Task: estimate the DFT-r2SCAN result for niobium monohydride (NbH) (Cmme, orthorhombic).
Answer: volume 10.4 Å³ per atom

Task: estimate the DFT-r2SCAN result for MnPt2Al4 (R-3m).
Answer: volume 15.4 Å³ per atom

Q: What does DFT-r2SCAN give for LaThCo4 (F-43m) (no spin)?
A: The volume is 15.4 Å³ per atom.

Task: estimate the DFT-r2SCAN result for TiTl2O3 (Pnma, orthorhombic).
Answer: volume 16.4 Å³ per atom

Q: What does DFT-r2SCAN give for Zr3Pd12Hg (P4/mmm)?
A: The volume is 16.1 Å³ per atom.

Task: estimate the DFT-r2SCAN result for Na3AgIn2 (Fd-3m).
Answer: volume 26.5 Å³ per atom
In experiments on it, the volume is 26.87 Å³/atom (diffraction).

Task: estimate the DFT-r2SCAN result for Gd(CN2)F (Cmcm).
Answer: volume 12.1 Å³ per atom

Task: estimate the DFT-r2SCAN result for ScMn6Sn6 (P6/mmm).
Answer: volume 18.7 Å³ per atom